Computed values

1. BaAg2GeSSe3 (space group P1, no. 1), uniaxial strain ∥ [100]: +2%: evGW0@r2SCAN calculated minimum vertical band gap 1.671 eV
2. tantalum oxide (Ta2O5) (space group Pmmn, no. 59): DD-r2SCANH calculated minimum vertical band gap 5.220 eV [experiment: Ta2O5 (Amm2): band gap 4.0 eV (powder, diffuse reflectance)]
3. NaLiRaSnSe4 (space group I-4), +1.2% uniaxial strain along [001]: DD-PBE0 calculated minimum vertical band gap 3.329 eV
4. Na6OTe2 (space group P-3m1, no. 164): HSE06 calculated minimum vertical band gap 2.417 eV
5. ordered LiIn0.5Ga0.5O2 (space group I-4, no. 82), under 6 GPa: rMGGAC (remark: doubtful: the run may have ended in a false, metastable or unconverged electronic or spin state) calculated minimum vertical band gap 3.349 eV
6. SnSi5 (space group P3m1), +1.5% biaxial strain in the (0001) plane: optB88-vdW calculated minimum vertical band gap 0.220 eV
7. MgHgS2 (space group R3m), at 4 GPa: PBEsol0 calculated minimum vertical band gap 2.431 eV
8. barium calcium antimonide (BaCa2Sb2) (space group P-3m1, no. 164): ωB97X calculated minimum vertical band gap 6.276 eV
9. NaSrGaF6 (space group P312): SCAN calculated minimum vertical band gap 7.018 eV
10. Ag2CdGeS4 (space group I-4, no. 82): PBEsol calculated minimum vertical band gap 0.683 eV [experiment: Ag2CdGeS4 (Pna21): optical gap 2.32 eV (at an unstated temperature, by diffuse reflectance spectroscopy)]
11. rubidium indium thallium selenide (RbIn2TlSe4) (space group P-6m2, no. 187), +2% biaxial strain in (10-10), no Poisson relaxation: HSE06 calculated minimum vertical band gap 1.620 eV
12. ordered Cd0.5Hg0.5S (space group P3m1, no. 156): LDA (remark: doubtful: the gap is so narrow that the bands may be crossed or inverted) calculated minimum vertical band gap 0.063 eV